First-principles data

| Compound | Symmetry | Case | Method | Remark | Result | experiment |
|---|---|---|---|---|---|---|
| ordered GaTe0.25Se0.75 | Pm, #6 | - | HISS+SOC | doubtful: it includes the strain energy of another functional's geometry | energy of mixing ΔE_mix (reference states: GaSe and GaTe, both in space group R3m) 17.19 meV atom⁻¹ | - |
| Cu2IrMg | P4/mmm, #123 | - | DFT-PBEsol | - | elastic stiffness c13 149.6 GPa; elastic stiffness c33 201.6 GPa; elastic stiffness c44 117.0 GPa; Poisson's ratio (Voigt–Reuss–Hill average) 0.325; longitudinal sound velocity vl (polycrystalline) 4.807 km/s; polycrystalline transverse sound velocity 2.450 km/s | - |
| CaCu2 | Imma, #74 | - | DFT-r2SCAN | - | mean density of states in a window of roughly ±0.2 eV centred on EF 0.369 states/eV per atom; GH 27.99 GPa; isotropic Young's modulus in the Voigt–Reuss–Hill (VRH) scheme 73.42 GPa; Poisson's ratio (Voigt–Reuss–Hill average) 0.311; longitudinal sound velocity vl (polycrystalline) 4.483 km/s; polycrystalline transverse sound velocity 2.345 km/s | - |
| Ga4Se3S | Cm | - | PET-OMAD-S+D3(BJ) (machine-learned potential) | without LO-TO splitting | highest phonon wavenumber at q = 0 (without LO–TO splitting) 326 cm^-1 | Ga4Se3S (alloy, P-6m2): highest zone-centre phonon 324.9 cm⁻¹ (300 K, Raman scattering) |
| ordered Ti2In0.5Al0.5C | P-6m2, #187 | - | PET-MAD-S 1.6 (machine-learned potential) | - | GH 104.0 GPa; isotropic Young's modulus in the Voigt–Reuss–Hill (VRH) scheme 247.6 GPa; elastic stiffness c11 279.9 GPa; elastic stiffness c12 66.31 GPa; elastic stiffness c13 64.71 GPa; elastic stiffness c33 248.2 GPa | - |
| Er2BiO2 | I4/mmm, #139 | lattice fixed to that of La2BiO2 | DFT-PBEsol | - | mean density of states in a window of roughly ±0.2 eV centred on EF 2.738 states/eV per atom; spin polarization P close to the Fermi level -91.76 %; maximum site-projected spin moment 2.676 μB | - |
| CaAgCdSi2 | I-4m2, #119 | - | DFT-r2SCAN | - | heat of formation -0.28 eV per atom | - |
| NaGeN | P6_3mc, #186 | - | PBEsol on HSE06 bands + SOC | - | orientation-averaged electron mobility at room temperature 100.3 cm²/Vs; electron mobility perpendicular to the c axis at room temperature 113.9 cm²/Vs; c-axis electron mobility at room temperature 73.22 cm²/Vs; orientation-averaged mobility of holes at room temperature 10.20 cm²/Vs; 300 K ab-plane hole mobility μh 3.677 cm²/Vs; mobility of holes in the c direction at room temperature 23.25 cm²/Vs | - |
| MnWF6 | R-3 | - | DFT-PBEsol | - | bulk modulus B 8 GPa | - |
| Ta2MoAsP2 | Amm2, #38 | - | DFT-r2SCAN | - | ρ 10.37 g/cm3; average nearest-neighbour interatomic distance 2.512 angstrom; length of lattice vector a 3.298 angstrom; b-axis lattice constant 10.00 angstrom; unit-cell edge length c 5.773 angstrom; mean bond length between the Mo site and its 6 nearest neighbours 2.516 angstrom | - |
| CdSnGePAs | P1 | - | DFT-HSE06 | - | mean atomic volume 24.1 Å3/atom | - |
| YTi2N3 | I4/mmm, #139 | at 1.5 gigapascals | DFT-r2SCAN | - | length of lattice vector a 3.184 angstrom; unit-cell edge length c 13.27 angstrom; ρ 5.598 g/cm3; average nearest-neighbour interatomic distance 2.083 angstrom; shortest bond length from Y to its first coordination sphere 2.251 angstrom; maximum distance from Y to its first-shell neighbors 2.342 angstrom | - |